r2SCAN, from the optical spectrum predicts that CaLa4O6 in C2/m has a free-carrier plasma energy of 2.38 eV.

hybrid DFT (HSE06) predicts that LaGeAsO6 in P312 has a calculated direct gap E_g^dir of 6.18 eV, a calculated band gap with SOC of 5.94 eV, a density ρ of 5.77 g/cm³ and an E_hull (compound itself excluded from the hull) of 38 meV/atom.

DFT (r2SCAN) predicts that CuScO2 in Pna21 has a calculated direct gap E_g^dir of 1.53 eV. Experimentally, CuScO2 (3-layer polytype, R-3m) has an optical gap of 3.88 eV (powder, UV-vis absorption spectra).

r2SCAN+rVV10 predicts that FrPbAt3(12-32) surface in R-3c has a surface energy per unit area of 0.2 J/m^2.

Boltzmann equation in r2SCAN, with Ac's mass set to 138.9 predicts that LaAc2BiThO4Te in P4/nmm (temperature: 300, mass of: Ac, mass: 138.9) has an average lattice thermal conductivity at 300 K (BTE, r2SCAN) with the atomic mass of one element changed of 5.69 W m-1 K-1, a r2SCAN Boltzmann-transport lattice thermal conductivity κ_l along the best-conducting direction at 300 K after mass substitution on one element of 7.60 W m-1 K-1, a κ_lat along the lowest-conductivity axis (T = 300 K, BTE, r²SCAN, mass of one atomic species changed) of 1.88 W m-1 K-1, a κ_lat anisotropy ratio (max/min) at 300 K from the r2SCAN phonon BTE with mass substitution on a single element of 4.03, a direction-averaged κ_L at 300 K without isotope scattering (r2SCAN phonon BTE, modified atomic mass for one element) of 5.75 W m-1 K-1 and a mean relative phonon linewidth at 300 K (BTE, r2SCAN, one element's mass changed) of 1.74 %.

HSE06+D3 predicts that PbCdTeSe in R3m has a formation energy per atom of -0.5 eV/atom.

hybrid DFT (HSE06) gives Cu3TaTe4 in P-43m a calculated band gap E_g of 1.7 eV.

r2SCAN+D4 gives Bi2Ge4Se7 in Cm a net magnetic moment μ of 0.0 μ_B/atom.